DFT results

formula, space group, case, method, remark, result, expt.
FeCo2PdN, P4/mmm, -, HSE12s, -, largest spin moment on one atom 3.319 μB, -
MnGa2S3O, No. 1, -, PBEsol+DMFT, -, largest lasting moment of a d shell in the paramagnet 4.814 μB; largest instantaneous moment of a d shell 4.834 μB, -
AgAl4, I4/mmm, -, vdW-DF-cx, without LO-TO splitting, highest zone-center phonon 318 cm⁻¹, -
Mg2YAs2, P-3m1, -, PET-OMat-S (machine-learned potential), -, volume 22.6 Å³ per atom, -
BaNi3, No. 166, -, r2SCAN, -, lattice constant a 4.083 Å; density 6.779 g/cm³; mean distance to the nearest neighbour 2.493 Å, -
Sb2Se3, No. 11, -, MACE-MPA-0 (machine-learned potential), doubtful: it relaxed to a cell whose proportions differ from the given one's by over 8%, formation energy -0.25 eV per atom, "Sb2Se3 (phase not stated): formation enthalpy = -133 kJ/mol (298.15 K, derived from enthalpy of mixing at 935 K, liquid mixing calorimetry)"
Ba2LaRuO6, No. 2, at 4 GPa, r2SCAN+D3(BJ)-ATM, not the ground state, magnetic moment 0.30 μB per atom, -
MgAl2Si2, No. 164, -, r2SCAN, -, density of states within about 0.2 eV of the Fermi level 0.112 states/eV per atom, -
GaAl2N3, No. 44, +2% biaxial strain in the (001) plane, DD-r2SCANH, -, computed band gap 5.09 eV, "GaAl2N3 (alloy, P63mc): band gap = 4.87 eV (film, optical transmittance and reflectance)"
Zr2Pt2Se7Te, No. 156, +1.5% uniaxial strain along [1-100], HSE06+D3(BJ), -, computed band gap 0.00 eV, -
cubic Cs2AgBiBr6, -, +1.5% biaxial strain in the (001) plane, PET-OMat-S (machine-learned potential), -, "energy relative to the unstrained cell 1.269 meV/atom; mean in-plane stress, positive in tension 0.365 GPa", -
YRh3Al2, P6/mmm, on the lattice of YCu3Al2, BEEF-vdW, -, density of states within about 0.2 eV of the Fermi level 0.632 states/eV per atom, -
Mg2HgZn3S6, No. 156, -, N12-SX, -, computed band gap 2.18 eV, -
Hf4P, No. 221, -, r2SCAN, -, lowest optical phonon at the zone centre (negative if imaginary) -56.39 cm⁻¹, -
CsRb2MgBr5, Immm, -1.5% biaxial strain in the (100) plane, mBEEF, -, "energy relative to the unstrained cell 2.369 meV/atom; mean in-plane stress, positive in tension -0.593 GPa", -
ZrZn3, No. 194, -, MS2, -, computed band gap 0.00 eV, -
Mg2CdZnO4, I-42m, +1.6% biaxial strain in the (001) plane, PBE0-1/3, -, computed smallest direct gap 4.449 eV, -
MgS, No. 136, at 4 GPa, PBEsol, -, volume 21.7 Å³ per atom, MgS (Fm-3m) at ambient pressure: volume = 17.61 Å³/atom (diffraction)
Nb3Rh2Pt, No. 123, -, HSE12s, -, computed band gap 0.00 eV, -
BN, No. 187, -1.5% uniaxial strain along [1-100], rVV10, -, "energy relative to the unstrained cell 5.359 meV/atom; uniaxial stress, positive in tension -12.67 GPa", -
L12 TiPd3, -, -, PBEsol, -, volume 14.4 Å³ per atom, volume = 13.94 Å³/atom (diffraction)
ScPb, P21/m, -, LDA, -, computed band gap 0.00 eV, -
CsYLuF7, No. 38, -, TPSS, doubtful, hole mass (harmonic mean over directions) 5.861 m_e, -
Cs2PbZn2S4, No. 12, -, PBEsol, -, mean electronic relative permittivity 5.832; long-wavelength refractive index (mean over directions) 2.415, -